Simulation summary

antiperovskite InSc<sub>3</sub>N (Pm-3m), biaxial ε<sub>∥</sub> = +0.5%, (001) plane by PET-OMat-S (machine-learned potential) => volume 18.0 Å³ per atom [observed: unstrained InSc3N (Pm-3m): volume 17.60 Å³/atom (diffraction)]
GeSi3O8 (P312) by MACE-MPA-0 (machine-learned potential) => volume 16.8 Å³ per atom
orthorhombic Co<sub>2</sub>Mn<sub>2</sub>ZrCa (Imm2), biaxial ε<sub>∥</sub> = +2%, (001) plane by r2SCAN (remark: doubtful: it relaxed to a cell whose proportions differ from the given one's by over 8%) => volume 16.8 Å³ per atom
monoclinic AlInS<sub>3</sub> (Cm) by PBE+D3(BJ) => volume 20.6 Å³ per atom